r2SCAN gives BaSr4Cu2N4 (P4/ncc, No. 130) a modulus of rigidity of 25.9 GPa, an elastic modulus (E) of 67.4 GPa, a Poisson coefficient of 0.30, a ρ of 4.63 g/cm3, a bulk modulus −V(∂P/∂V) of 55.9 GPa and a universal elastic anisotropy (A_U) of 0.28.
r2SCAN gives Zr2ON2 (P1, No. 1) a modulus of rigidity of 99.7 GPa, an elastic modulus (E) of 259 GPa, a Poisson coefficient of 0.30, a ρ of 5.76 g/cm3, a bulk modulus −V(∂P/∂V) of 213 GPa and a universal elastic anisotropy (A_U) of 0.03.
r2SCAN predicts that Pd3Ge (Immm, No. 71) has a modulus of rigidity of 34.2 GPa, an elastic modulus (E) of 95.9 GPa, a Poisson coefficient of 0.40, a ρ of 10.9 g/cm3, a bulk modulus −V(∂P/∂V) of 160 GPa and a universal elastic anisotropy (A_U) of 7.8.
r2SCAN predicts that Ti4Co4Ge7 (I4/mmm, No. 139) has a modulus of rigidity of 103 GPa, an elastic modulus (E) of 258 GPa, a Poisson coefficient of 0.25, a ρ of 7.55 g/cm3, a bulk modulus −V(∂P/∂V) of 172 GPa and a universal elastic anisotropy (A_U) of 0.05.
r2SCAN predicts that Sc6Sb5Se (C2/m, No. 12) has a modulus of rigidity of 44.4 GPa, an elastic modulus (E) of 111 GPa, a Poisson coefficient of 0.25, a ρ of 5.39 g/cm3, a bulk modulus −V(∂P/∂V) of 72.4 GPa and a universal elastic anisotropy (A_U) of 0.69.
r2SCAN gives FeRhAs6 (C2/m, No. 12) a modulus of rigidity of 81.3 GPa, an elastic modulus (E) of 197 GPa, a Poisson coefficient of 0.21, a ρ of 6.81 g/cm3, a bulk modulus −V(∂P/∂V) of 115 GPa and a universal elastic anisotropy (A_U) of 0.03.
r2SCAN gives C40 TaSi2 a modulus of rigidity of 156 GPa, an elastic modulus (E) of 371 GPa, a Poisson coefficient of 0.19, a ρ of 9.11 g/cm3, a bulk modulus −V(∂P/∂V) of 195 GPa and a universal elastic anisotropy (A_U) of 0.05. When it is measured, the shear modulus is 151 GPa (295 K, resonant ultrasound spectroscopy), the Young's modulus is 357 GPa, the Poisson's ratio is 0.19 (295 K, resonant ultrasound), the density is 9.1 g/cm³ (C40) and the bulk modulus is 192.5 GPa (295 K, resonant ultrasound spectroscopy).
r2SCAN+rVV10 gives C13H5Cl4N2S (P-1) a modulus of rigidity of 6.3 GPa, an elastic modulus (E) of 16.3 GPa, a Poisson coefficient of 0.29, a ρ of 1.87 g/cm3, a bulk modulus −V(∂P/∂V) of 12.1 GPa and a universal elastic anisotropy (A_U) of 5.9.
r2SCAN+rVV10 predicts that NiMnTe4 (P2/m, No. 10) has a modulus of rigidity of 17.6 GPa, an elastic modulus (E) of 46.6 GPa, a Poisson coefficient of 0.33, a ρ of 7.05 g/cm3, a bulk modulus −V(∂P/∂V) of 40.8 GPa and a universal elastic anisotropy (A_U) of 2.7.
r2SCAN+U gives MgCo2V2O8 (C2/m, No. 12) a modulus of rigidity of 62.8 GPa, an elastic modulus (E) of 163 GPa, a Poisson coefficient of 0.30, a ρ of 4.32 g/cm3, a bulk modulus −V(∂P/∂V) of 134 GPa and a universal elastic anisotropy (A_U) of 0.09.
r2SCAN+rVV10 predicts that C12H9ClFNO3 (P-1, No. 2) has a modulus of rigidity of 6.7 GPa, an elastic modulus (E) of 17.4 GPa, a Poisson coefficient of 0.31, a ρ of 1.74 g/cm3, a bulk modulus −V(∂P/∂V) of 12.8 GPa and a universal elastic anisotropy (A_U) of 6.8.
r2SCAN gives LaY6In (P4/mmm, No. 123) a modulus of rigidity of 25.1 GPa, an elastic modulus (E) of 62.2 GPa, a Poisson coefficient of 0.24, a ρ of 5.13 g/cm3, a bulk modulus −V(∂P/∂V) of 39.8 GPa and a universal elastic anisotropy (A_U) of 1.0.
r2SCAN gives CaAuAl4 (Cmcm, No. 63) a modulus of rigidity of 49.4 GPa, an elastic modulus (E) of 123 GPa, a Poisson coefficient of 0.24, a ρ of 4.98 g/cm3, a bulk modulus −V(∂P/∂V) of 79.7 GPa and a universal elastic anisotropy (A_U) of 0.39.
r2SCAN+rVV10 predicts that WMoTe4 (Cm, No. 8) has a modulus of rigidity of 21.1 GPa, an elastic modulus (E) of 53.9 GPa, a Poisson coefficient of 0.28, a ρ of 8.31 g/cm3, a bulk modulus −V(∂P/∂V) of 29.0 GPa and a universal elastic anisotropy (A_U) of 8.3.
r2SCAN+U gives Y5Co2O12 (P1, No. 1) a modulus of rigidity of 79.0 GPa, an elastic modulus (E) of 205 GPa, a Poisson coefficient of 0.30, a ρ of 5.30 g/cm3, a bulk modulus −V(∂P/∂V) of 166 GPa and a universal elastic anisotropy (A_U) of 0.17.
r2SCAN+rVV10 predicts that SrGaAs (Pnma, No. 62) has a modulus of rigidity of 29.4 GPa, an elastic modulus (E) of 73.0 GPa, a Poisson coefficient of 0.24, a ρ of 5.02 g/cm3, a bulk modulus −V(∂P/∂V) of 46.9 GPa and a universal elastic anisotropy (A_U) of 0.19.
r2SCAN predicts that Pd5Cu (C2/m, No. 12) has a modulus of rigidity of 55.6 GPa, an elastic modulus (E) of 151 GPa, a Poisson coefficient of 0.36, a ρ of 11.4 g/cm3, a bulk modulus −V(∂P/∂V) of 180 GPa and a universal elastic anisotropy (A_U) of 1.1.
r2SCAN gives CaYIn (P63/mmc, No. 194) a modulus of rigidity of 32.4 GPa, an elastic modulus (E) of 78.5 GPa, a Poisson coefficient of 0.21, a ρ of 4.63 g/cm3, a bulk modulus −V(∂P/∂V) of 44.8 GPa and a universal elastic anisotropy (A_U) of 0.10.
r2SCAN+rVV10 gives Sr2Ca2Bi2Se (I4/mmm) a modulus of rigidity of 23.1 GPa, an elastic modulus (E) of 57.1 GPa, a Poisson coefficient of 0.24, a ρ of 5.05 g/cm3, a bulk modulus −V(∂P/∂V) of 36.5 GPa and a universal elastic anisotropy (A_U) of 1.1.
r2SCAN+rVV10 gives C3H9Li2NO7S (P-1) a modulus of rigidity of 11.3 GPa, an elastic modulus (E) of 29.5 GPa, a Poisson coefficient of 0.31, a ρ of 1.80 g/cm3, a bulk modulus −V(∂P/∂V) of 23.0 GPa and a universal elastic anisotropy (A_U) of 1.9.
r2SCAN gives BaMg5Si2 (Immm, No. 71) a modulus of rigidity of 37.4 GPa, an elastic modulus (E) of 88.3 GPa, a Poisson coefficient of 0.18, a ρ of 2.74 g/cm3, a bulk modulus −V(∂P/∂V) of 45.9 GPa and a universal elastic anisotropy (A_U) of 0.14.
r2SCAN predicts that Mg2In5 (P4/mbm, No. 127) has a modulus of rigidity of 15.4 GPa, an elastic modulus (E) of 41.5 GPa, a Poisson coefficient of 0.35, a ρ of 6.05 g/cm3, a bulk modulus −V(∂P/∂V) of 44.6 GPa and a universal elastic anisotropy (A_U) of 0.91.
r2SCAN predicts that Sn5Bi (P6/mmm, No. 191) has a modulus of rigidity of 27.2 GPa, an elastic modulus (E) of 69.4 GPa, a Poisson coefficient of 0.28, a ρ of 7.72 g/cm3, a bulk modulus −V(∂P/∂V) of 51.8 GPa and a universal elastic anisotropy (A_U) of 1.4.
r2SCAN+U gives SrCo(SeO4)2 (R-3, No. 148) a modulus of rigidity of 33.0 GPa, an elastic modulus (E) of 83.7 GPa, a Poisson coefficient of 0.27, a ρ of 4.67 g/cm3, a bulk modulus −V(∂P/∂V) of 58.3 GPa and a universal elastic anisotropy (A_U) of 0.62.